First-principles data

We ran PBEsol on HSE06 bands + spin-orbit coupling on LiYTe2 in P-3m1 and found that its orientation-averaged electron mobility at 300 K is 45.02 cm²/Vs, its 300 K electron mobility parallel to the basal plane is 54.76 cm²/Vs, its electron mobility parallel to c at 300 K is 25.53 cm²/Vs, its directionally averaged hole mobility at 300 K is 80.83 cm²/Vs, its hole mobility in the ab plane at 300 K is 108.1 cm²/Vs and its hole mobility along the c axis at 300 K is 26.38 cm²/Vs.
We ran PBEsol on HSE06 bands + spin-orbit coupling on AlB3P4 in Cm (+0.8% biaxial strain in the (010) plane) and found that its orientation-averaged electron mobility at 300 K is 477.0 cm²/Vs, its average in-plane electron mobility at 300 K (strain plane) is 528.7 cm²/Vs and its μ$_e$,⊥(300 K) along the strain-plane normal is 373.5 cm²/Vs.
When beta-beryllium oxide ([001] axis strained uniaxially by -1%) is calculated with PBEsol on HSE06 bands + spin-orbit coupling, the orientation-averaged electron mobility at 300 K is 433.5 cm²/Vs, the μ$_e$ along the stress axis at 300 K is 479.4 cm²/Vs and the mean electron mobility transverse to the applied stress at 300 K is 410.5 cm²/Vs.
When BeZnS$_2$ in I$\bar{4}$2d is calculated with PBEsol on HSE06 bands + spin-orbit coupling, the orientation-averaged electron mobility at 300 K is 187.3 cm²/Vs, the 300 K electron mobility parallel to the basal plane is 222.8 cm²/Vs, the electron mobility parallel to c at 300 K is 116.2 cm²/Vs, the directionally averaged hole mobility at 300 K is 52.10 cm²/Vs, the hole mobility in the ab plane at 300 K is 51.50 cm²/Vs and the hole mobility along the c axis at 300 K is 53.29 cm²/Vs.
We ran PBEsol on HSE06 bands + spin-orbit coupling on B1 magnesium telluride and found that its orientation-averaged electron mobility at 300 K is 208.4 cm²/Vs and its directionally averaged hole mobility at 300 K is 33.49 cm²/Vs.
When Sr$_2$CaSe$_3$ in P$\bar{3}$m1 is calculated with PBEsol on HSE06 bands + spin-orbit coupling, the orientation-averaged electron mobility at 300 K is 54.91 cm²/Vs, the 300 K electron mobility parallel to the basal plane is 54.76 cm²/Vs and the electron mobility parallel to c at 300 K is 55.20 cm²/Vs.
When HfZrN$_2$O in I4mm ([110] axis strained uniaxially by +1%) is calculated with PBEsol on HSE06 bands + spin-orbit coupling, the orientation-averaged electron mobility at 300 K is 183.7 cm²/Vs, the μ$_e$ along the stress axis at 300 K is 270.9 cm²/Vs and the mean electron mobility transverse to the applied stress at 300 K is 140.1 cm²/Vs.
When GaAl2BP4 in Pmm2 (at 1.5 GPa) is calculated with PBEsol on HSE06 bands + spin-orbit coupling (remark: doubtful), the orientation-averaged electron mobility at 300 K is 427.7 cm²/Vs.
We ran PBEsol on HSE06 bands + spin-orbit coupling on ordered MgS$_{0.25}$Se$_{0.75}$ in Pm$\bar{3}$m ([001] axis strained uniaxially by -1.5%) and found that its orientation-averaged electron mobility at 300 K is 119.6 cm²/Vs, its μ$_e$ along the stress axis at 300 K is 115.4 cm²/Vs and its mean electron mobility transverse to the applied stress at 300 K is 121.8 cm²/Vs.
We ran PBEsol on HSE06 bands + spin-orbit coupling on MgZnO2 in P-4m2 (+2% uniaxial strain along [001]) and found that its orientation-averaged electron mobility at 300 K is 216.2 cm²/Vs, its μ$_e$ along the stress axis at 300 K is 214.3 cm²/Vs and its mean electron mobility transverse to the applied stress at 300 K is 217.1 cm²/Vs.
When zinc-blende gallium arsenide in F$\bar{4}$3m ([001] axis strained uniaxially by +3%) is calculated with PBEsol on HSE06 bands + spin-orbit coupling, the orientation-averaged electron mobility at 300 K is 10220 cm²/Vs, the μ$_e$ along the stress axis at 300 K is 9673 cm²/Vs, the mean electron mobility transverse to the applied stress at 300 K is 10490 cm²/Vs, the directionally averaged hole mobility at 300 K is 770.1 cm²/Vs, the 300 K mobility of holes in the loading direction is 485.0 cm²/Vs and the average hole mobility perpendicular to the stress at 300 K is 912.7 cm²/Vs. Experimentally, unstrained GaAs (F-43m) has an electron mobility of 8500 cm²/(V s) (300 K, handbook's upper value for pure samples) and a hole mobility of 400 cm²/(V s) (low field).
We ran PBEsol on HSE06 bands + spin-orbit coupling on ordered Cd$_{0.5}$Zn$_{0.5}$S in P$\bar{4}$m2 ([001] axis strained uniaxially by +0.8%) and found that its orientation-averaged electron mobility at 300 K is 406.8 cm²/Vs, its μ$_e$ along the stress axis at 300 K is 409.9 cm²/Vs, its mean electron mobility transverse to the applied stress at 300 K is 405.3 cm²/Vs, its directionally averaged hole mobility at 300 K is 43.30 cm²/Vs, its 300 K mobility of holes in the loading direction is 41.14 cm²/Vs and its average hole mobility perpendicular to the stress at 300 K is 44.38 cm²/Vs.
We ran PBEsol on HSE06 bands + spin-orbit coupling on YScAlN3 in P3m1 (+2.4% uniaxial strain along [1-100]) and found that its orientation-averaged electron mobility at 300 K is 415.3 cm²/Vs, its μ$_e$ along the stress axis at 300 K is 388.3 cm²/Vs, its mean electron mobility transverse to the applied stress at 300 K is 428.8 cm²/Vs, its directionally averaged hole mobility at 300 K is 273.9 cm²/Vs, its 300 K mobility of holes in the loading direction is 199.9 cm²/Vs and its average hole mobility perpendicular to the stress at 300 K is 310.9 cm²/Vs.
We ran PBEsol on HSE06 bands + spin-orbit coupling on ordered ZnS$_{0.5}$Te$_{0.5}$ in P3m1 ([0001] axis strained uniaxially by +1.5%) and found that its orientation-averaged electron mobility at 300 K is 394.2 cm²/Vs, its μ$_e$ along the stress axis at 300 K is 469.6 cm²/Vs, its mean electron mobility transverse to the applied stress at 300 K is 356.4 cm²/Vs, its directionally averaged hole mobility at 300 K is 126.5 cm²/Vs, its 300 K mobility of holes in the loading direction is 22.81 cm²/Vs and its average hole mobility perpendicular to the stress at 300 K is 178.3 cm²/Vs.
We ran PBEsol on HSE06 bands + spin-orbit coupling on WSSe in R3m (+0.5% (0001) biaxial strain) (remark: doubtful) and found that its orientation-averaged electron mobility at 300 K is 461.9 cm²/Vs and its average in-plane electron mobility at 300 K (strain plane) is 453.1 cm²/Vs.
When ZrSSe in P3m1 is calculated with PBEsol on HSE06 bands + spin-orbit coupling, the orientation-averaged electron mobility at 300 K is 30.52 cm²/Vs, the 300 K electron mobility parallel to the basal plane is 37.92 cm²/Vs, the electron mobility parallel to c at 300 K is 15.71 cm²/Vs, the average in-plane electron mobility at 300 K (strain plane) is 37.92 cm²/Vs, the μ$_e$,⊥(300 K) along the strain-plane normal is 15.71 cm²/Vs and the directionally averaged hole mobility at 300 K is 70.18 cm²/Vs.
When B$_2$NP in P$\bar{4}$m2 ([001] axis strained uniaxially by +1%) is calculated with PBEsol on HSE06 bands + spin-orbit coupling (remark: doubtful), the orientation-averaged electron mobility at 300 K is 692.9 cm²/Vs, the μ$_e$ along the stress axis at 300 K is 375.9 cm²/Vs, the mean electron mobility transverse to the applied stress at 300 K is 851.4 cm²/Vs, the directionally averaged hole mobility at 300 K is 473.3 cm²/Vs, the 300 K mobility of holes in the loading direction is 452.9 cm²/Vs and the average hole mobility perpendicular to the stress at 300 K is 483.5 cm²/Vs.
We ran PBEsol on HSE06 bands + spin-orbit coupling on Sr$_2$AuP in Fm$\bar{3}$m and found that its orientation-averaged electron mobility at 300 K is 383.6 cm²/Vs and its directionally averaged hole mobility at 300 K is 322.7 cm²/Vs.
We ran PBEsol on HSE06 bands + spin-orbit coupling on BeZnTe2 in P-4m2 (+0.75% uniaxial strain along [001]) and found that its orientation-averaged electron mobility at 300 K is 271.4 cm²/Vs, its μ$_e$ along the stress axis at 300 K is 352.2 cm²/Vs, its mean electron mobility transverse to the applied stress at 300 K is 231.0 cm²/Vs, its directionally averaged hole mobility at 300 K is 270.4 cm²/Vs, its 300 K mobility of holes in the loading direction is 223.8 cm²/Vs and its average hole mobility perpendicular to the stress at 300 K is 293.7 cm²/Vs.
When Al$_2$BP$_3$ in I$\bar{4}$m2 is calculated with PBEsol on HSE06 bands + spin-orbit coupling, the orientation-averaged electron mobility at 300 K is 510.1 cm²/Vs, the 300 K electron mobility parallel to the basal plane is 687.1 cm²/Vs, the electron mobility parallel to c at 300 K is 156.3 cm²/Vs, the directionally averaged hole mobility at 300 K is 314.6 cm²/Vs, the hole mobility in the ab plane at 300 K is 323.9 cm²/Vs and the hole mobility along the c axis at 300 K is 295.9 cm²/Vs.
When GaAl3N4 in P3m1 is calculated with PBEsol on HSE06 bands + spin-orbit coupling, the orientation-averaged electron mobility at 300 K is 902.9 cm²/Vs, the 300 K electron mobility parallel to the basal plane is 1013 cm²/Vs, the electron mobility parallel to c at 300 K is 682.5 cm²/Vs, the μ$_e$ along the stress axis at 300 K is 682.5 cm²/Vs, the mean electron mobility transverse to the applied stress at 300 K is 1013 cm²/Vs and the directionally averaged hole mobility at 300 K is 25.24 cm²/Vs. As measured, Al0.75Ga0.25N (alloy, P63mc) has an electron mobility of 21.1 cm²/(V s) (film, 9.5e+18 carriers per cm³, n-type, Si-doped) and an electron mobility of 26 cm²/(V s) (film, 5.6e+18 carriers per cm³, n-type, Si-doped).
When Al$_3$As$_2$Sb in I$\bar{4}$m2 is calculated with PBEsol on HSE06 bands + spin-orbit coupling, the orientation-averaged electron mobility at 300 K is 373.4 cm²/Vs, the 300 K electron mobility parallel to the basal plane is 429.4 cm²/Vs, the electron mobility parallel to c at 300 K is 261.4 cm²/Vs, the average in-plane electron mobility at 300 K (strain plane) is 429.4 cm²/Vs, the μ$_e$,⊥(300 K) along the strain-plane normal is 261.4 cm²/Vs and the directionally averaged hole mobility at 300 K is 565.6 cm²/Vs.
When InAl$_2$P$_3$ in P3m1 is calculated with PBEsol on HSE06 bands + spin-orbit coupling, the orientation-averaged electron mobility at 300 K is 323.6 cm²/Vs, the 300 K electron mobility parallel to the basal plane is 332.5 cm²/Vs, the electron mobility parallel to c at 300 K is 305.8 cm²/Vs, the average in-plane electron mobility at 300 K (strain plane) is 332.5 cm²/Vs, the μ$_e$,⊥(300 K) along the strain-plane normal is 305.8 cm²/Vs and the directionally averaged hole mobility at 300 K is 108.7 cm²/Vs.
When rutile germanium dioxide ([001] axis strained uniaxially by +1.6%) is calculated with PBEsol on HSE06 bands + spin-orbit coupling, the orientation-averaged electron mobility at 300 K is 476.0 cm²/Vs, the μ$_e$ along the stress axis at 300 K is 588.2 cm²/Vs and the mean electron mobility transverse to the applied stress at 300 K is 420.0 cm²/Vs.